First-principles data

1. RbNdBeO3 (space group P6_3/mmc): DFT (r2SCAN) average volume per atom 15.7 Å3/atom
2. natroxalate (Na2C2O4): r2SCAN+rVV10 average volume per atom 11.4 Å3/atom; vs experiment: volume = 11.92 Å³/atom (295 K, diffraction)
3. BaCa2TiO5 (space group I4/mcm): r2SCAN+U average volume per atom 14.6 Å3/atom
4. K2LaCuNbO7 (space group I4mm): DFT (r2SCAN) average volume per atom 13.8 Å3/atom
5. FeGeO3 (space group P1): r2SCAN+U average volume per atom 10.2 Å3/atom; vs experiment: FeGeO3 (C2/c): volume = 11.36 Å³/atom (diffraction)
6. LaMnAgGe2 (space group I-4m2): DFT (r2SCAN) average volume per atom 20.4 Å3/atom
7. hexagonal Yb2O3: r2SCAN+D4 average volume per atom 12.7 Å3/atom; vs experiment: Yb2O3 (Ia-3): volume = 14.18 Å³/atom (diffraction)
8. LaGa(BO3)2 (space group R-3c): DFT (r2SCAN) average volume per atom 11.0 Å3/atom
9. Ca7Zr3Sb2O18 (space group P3): DFT (r2SCAN) average volume per atom 13.2 Å3/atom
10. Zr4Al2C5 (space group P-3m1): DFT (r2SCAN) average volume per atom 12.6 Å3/atom
11. Ag5Pb2O6 (space group P1): DFT (r2SCAN) average volume per atom 14.9 Å3/atom; vs experiment: Ag5Pb2O6 (P-31m): volume = 15.03 Å³/atom (diffraction)
12. SrCrSb (space group P4/nmm): DFT (r2SCAN) average volume per atom 27.7 Å3/atom